SiGe (P-3m1), +1.5% biaxial strain parallel to (0001) | Tersoff (force field) | volume: 22 Å³ per atom
sodium chromium selenide (NaCrSe2) (R-3m), uniaxial strain ∥ [1-100]: -1.5% | PBEsol | lattice constant c: 20.31 Å | density: 4.830 g/cm³ | mean distance to the nearest neighbour: 2.623 Å | shortest distance from Cr to its first shell of neighbours: 2.516 Å | longest distance from Cr to its first shell of neighbours: 2.528 Å | mean transverse strain: 0.420 % [observed: unstrained NaCrSe2 (rhombohedral, R-3m): a = 3.729, c = 20.48 Å]
MoSSe, ultrathin sheet, in-plane εxx = εyy = +3% | PBEsol | energy relative to the unstrained cell: 24.03 meV/atom | mean in-plane stress, positive in tension: 4.217 N/m
tantalum niobium silicide (Ta2NbSi6) (C222), uniaxial strain ∥ [010]: +2.4% | PBEsol | longest distance from Ta to its first shell of neighbours: 2.823 Å | mean transverse strain: -0.385 %
lead metaniobate (PbNb2O6) (R3) | PBE | hole mass (harmonic mean over directions): 1.963 m_e
moissanite-6H (silicon carbide), +1% [11-20] uniaxial strain, lateral dimensions fixed | PET-MAD-S 1.6 (machine-learned potential) | energy relative to the unstrained cell: 1.457 meV/atom | uniaxial stress, positive in tension: 4.458 GPa
TiHfSe2Te2 (P3m1), -1% biaxial strain parallel to (0001) | rev-vdW-DF2 | density of states within about 0.2 eV of the Fermi level: 0.301 states/eV per atom | energy relative to the unstrained cell: 1.695 meV/atom | mean in-plane stress, positive in tension: -1.047 GPa
InCuPCl (I2_12_12_1), +1% biaxial strain parallel to (001) | PBEsol | energy relative to the unstrained cell: 0.829 meV/atom
zinc hafnium tin oxide (Zn2HfSnO6) (R3), -1% biaxial strain parallel to (0001) | PBEsol (remark: doubtful) | strain normal to the (0001) plane: 0.970 %
niobium pentoxide (Nb2O5) (Pmmn) | PBE | energy relative to the I4/mmm structure: -111.5 meV/atom
gamma-Nb4N3 (I4/mmm), +3.6% shear strain between [110] and [001] | PBEsol | calculated band gap: 0.0 eV [observed: unstrained NbN0.75 (alloy): band gap 0 eV (metallic, no gap)]
calcite (calcium carbonate), +0.8% biaxial strain parallel to (0001) | PET-OMat-S (machine-learned potential) | volume: 13 Å³ per atom [observed: unstrained CaCO3 (R-3c): volume 12.27 Å³/atom (diffraction)]
Bi4O3S3 (C2) | HSE06@PBE | calculated band gap: 1.4 eV
YSc2In2N5 (R-3m), -2% uniaxial strain along [1-100] | PBEsol | mean transverse strain: 0.518 %
zinc-blende GaN (F-43m) | optB88-vdW (remark: without LO-TO splitting) | highest zone-center phonon frequency: 526 cm⁻¹ [observed: highest zone-centre phonon 552 cm⁻¹]
hafnium zirconium titanium oxide (HfZr2TiO8) (Pmm2), pressure: 5 GPa | SevenNet-l3i5+D3(BJ) (machine-learned potential) | volume: 11 Å³ per atom
MgGeN2 (R3m), +1.5% biaxial strain in the (0001) plane | PBEsol (remark: without LO-TO splitting) | highest zone-center phonon frequency: 805 cm⁻¹
lanthanum yttrium aluminum oxide (La2YAlO6) (C2/m), lattice fixed to that of La2ScAlO6 | LDA | hole mass (harmonic mean over directions): 1.309 m_e
LaScO3 (P3m1) | SevenNet-0+D3(BJ) (machine-learned potential) (remark: doubtful: the cell is unstable against strain in DFT) | elastic constant C11: 153.8 GPa | elastic constant C12: 171.7 GPa | elastic constant C13: 71.96 GPa | elastic constant C33: 125.4 GPa | elastic constant C44: 51.55 GPa
Rh2Cu intermetallic (I4/mcm), +0.5% biaxial strain parallel to (100) | LDA | net magnetic moment: 0.4 μB per atom
pyrochlore yttrium hafnate, -1% biaxial strain parallel to (001) | PBEsol | energy relative to the unstrained cell: 3.138 meV/atom | mean in-plane stress, positive in tension: -3.730 GPa
thallium iodide (TlI) (Fm-3m) | AM05 | volume: 43 Å³ per atom [observed: TlI (Pm-3m): volume 36.99 Å³/atom (diffraction)]
TaWRu2Co2 (Imm2) | r²SCAN | net magnetic moment: 0.6 μB per atom
Ta2CS (R-3m) | PBEsol | bulk modulus: 226 GPa
B2 AlSc (Pm-3m) | SCAN | volume: 19 Å³ per atom
Mo2Re2S7Se (P3m1), +4.5% biaxial strain in the (0001) plane | LDA | density of states within about 0.4 eV of the Fermi level: 0.452 states/eV per atom
Nb4AsP3 (Cc), ordering with Cc symmetry, 50% of pairs unlike | PET-MAD-S 1.6 (machine-learned potential) | formation energy: -1.0 eV per atom
Zr2P2ClBr, ultrathin sheet | PBEsol | formation energy: -1.2 eV per atom
SiSn (Fmmm), -3.6% biaxial strain parallel to (010), zero out-of-plane strain | PET-OMat-S (machine-learned potential) | energy relative to the unstrained cell: 31.85 meV/atom | mean in-plane stress, positive in tension: -5.249 GPa
zinc metasilicate (ZnSiO3) (Imm2), starting from the monoclinic Cm structure | MACE-MPA-0 (machine-learned potential) | volume: 9 Å³ per atom [observed: ZnSiO3 (C2/c): volume 11.05 Å³/atom (diffraction)]
cubic aluminum arsenide | CHGNet 0.3.0 (machine-learned potential) (remark: without LO-TO splitting) | highest zone-center phonon frequency: 183 cm⁻¹ [observed: highest zone-centre phonon 363 cm⁻¹ (zinc blende, Raman)]
NbMoCo4 intermetallic (F-43m), uniaxial strain ∥ [111]: +3% | MACE-MPA-0 (machine-learned potential) | volume: 13 Å³ per atom